DFT results

Within vdW-DF, PtV$_2$S$_6$ (C2/m) (uniaxial [010] strain of +2%) is found to have a computed band-gap energy of 0.00 eV.
monoclinic diarsenic tritelluride (-0.8% biaxial strain parallel to (100)) was studied in HSE06+D3, where its volume per atom equals 28.3 Å³ per atom. As measured, unstrained As2Te3 (C2/m) has a volume of 28.25 Å³/atom (diffraction).
Within PBEsol+D3(BJ), C$_{14}$H$_8$Te$_2$ (P2$_1$/c) is found to have a computed minimum vertical band gap of 1.876 eV.
Pd$_2$NiGa (P4/mmm) was studied in DFT-PBEsol, where its magnetic moment equals 0.14 Bohr magnetons per atom.
Within MS2, LaTeO (Cmce) (+1.5% biaxial strain parallel to (001)) is found to have a computed band-gap energy of 0.00 eV.
Hf5Se4 (I4/m) was studied in r²SCAN+SOC (remark: doubtful: it includes the strain energy of another functional's geometry), where its formation energy equals -1.06 eV/atom.
Within DFT (LDA), Au$_8$Ag$_3$ (C2/m) (-1.5% biaxial strain parallel to (001)) is found to have a computed band-gap energy of 0.00 eV.
Within WC, Pb3CdSeTe3 (Cm) is found to have a computed band-gap energy of 0.48 eV.